Calculated properties

Formula & Symmetry & Functional & Theoretical least direct gap [eV] & measured \\
\hline
Cs2PdI4Cl2 & No. 139 & HSE06 & 0.80 & - \\
lanthanum niobium oxide (LaNbO4) & No. 141 & HSE06 & 5.84 & LaNbO4 (C2/c): optical gap = 4.35 eV (from a fit that allows for excitons, at an unstated temperature, by diffuse reflectance, on a powder) \\
Li5BiO5 & C2/m & HSE06 & 3.56 & - \\
Ra2SrMoO6 & P21 & HSE06 & 3.71 & - \\